With PBE+D3(BJ), we obtain for rhombohedral Ga6InAs3Sb4 [R3m] a formation energy of -0.13 eV/atom.
Calculations on CuPt-ordered In2AsSb [R3m] (+0.75% biaxial strain in the (10-10) plane) with GGA-PBEsol (remark: doubtful) yield a density of states within about 0.2 eV of the Fermi level of 0.036 states/eV per atom.
Calculations on trigonal SnSi2 [P3m1] (biaxial ε∥ = -2.4%, (0001) plane) with GGA-PBE yield a volume of 24.1 Å³/atom.
With r²SCAN, we obtain for monoclinic SnReSe4 [P2/m] (remark: doubtful: it includes the strain energy of another functional's geometry) a formation energy of -0.24 eV/atom.
With PBE+D3(BJ), we obtain for VSSe [P3m1] a formation energy of -0.84 eV/atom.
Calculations on cubic ordered Ge0.125Si0.875 [P-43m] (ε_[111] = -1%, uniaxial) with Tersoff (force field) yield a lowest optical phonon at the zone centre (negative if imaginary) of 202.9 cm⁻¹.
With GGA-PBEsol, we obtain for tetragonal Zn2HgSeTe2 [I-4m2] a formation energy of -0.36 eV/atom.
Calculations on hexagonal WReSe4 [P-6m2] with GGA-PBE (remark: doubtful: it includes the strain energy of another functional's geometry) yield a formation energy of -0.27 eV/atom.
Calculations on Mg4SnSiO8 [P2/m] (at 6 GPa) with rigid-ion Morse (force field) yield a volume of 9.9 Å³/atom.
Calculations on Li4ScCo3O8 [R-3m] with PBE+U yield a lattice constant a of 5.769 Å and a lattice constant c of 14.46 Å.
With GGA-PBE, we obtain for monoclinic GaAlO3 [Cm] (biaxial ε∥ = +1%, (100) plane) a lattice constant a of 12.07 Å, a lattice constant b of 3.041 Å, a lattice constant c of 5.851 Å, a density of 4.617 g/cm³, a mean distance to the nearest neighbour of 1.848 Å and a shortest distance from O to its first shell of neighbours of 1.798 Å.
Calculations on rock-salt ScS [Fm-3m] with LDA yield a density of states within about 0.2 eV of the Fermi level of 0.481 states/eV per atom and a mean Fermi velocity of 7.839 10⁵ m/s.
With GGA-PBE, we obtain for a sheet of Zn2NI (remark: doubtful) an ionization potential of 4.56 eV.
Calculations on 2H-MoTe2 [P63/mmc] with rVV10 yield a computed smallest direct gap of 0.935 eV. Measurements on it find a smallest direct gap of 1.06 eV (roughly, as the A exciton's energy, at an unstated temperature, by spectroscopic ellipsometry, on exfoliated multilayer flakes).
Calculations on monoclinic MgPbGe2N4 [Cm] with HSE06@PBE yield a computed band gap of 2.00 eV.
With PBE+U, we obtain for tetragonal Na4MnF7 [I-4m2] a formation energy of -2.87 eV/atom.
With GGA-PBE, we obtain for hexagonal NbMoSe4 [P-6m2] a density of states within about 0.2 eV of the Fermi level of 0.461 states/eV per atom.
Calculations on trigonal ordered MoS0.5SeTe0.5 [P3m1] (biaxial ε∥ = +0.8%, (0001) plane) with MACE-MPA-0+D3(BJ) (machine-learned potential) yield an energy relative to the unstrained cell of 1.497 meV/atom and a mean in-plane stress, positive in tension of 1.419 GPa.
Calculations on trigonal HfZrTiS6 [P3m1] with r²SCAN yield a computed band gap of 0.00 eV.
With LDA, we obtain for trigonal HfMoN2 [P-3m1] a mean Fermi velocity of 3.887 10⁵ m/s.
Calculations on orthorhombic PdNi [Pmmn] (alternating spin-up and spin-down (110) planes) with revPBE (remark: doubtful: it includes the strain energy of another functional's geometry) yield an energy relative to the ferromagnetic start of 90.93 meV per Ni atom.
With PBE+D3, we obtain for trigonal NaPSeTe [P3m1] (at 3 gigapascals) (remark: doubtful: the gap is so narrow that the bands may be crossed or inverted) a computed smallest direct gap of 0.152 eV.
Calculations on hexagonal ordered Si0.5Sn0.5 [P6_3mc] with MACE-MPA-0 (machine-learned potential) yield a volume of 27.4 Å³/atom.
With GLLB-SC, we obtain for CdHgBr4 [C2/m] a hole mass (harmonic mean over directions) of 1.081 m_e.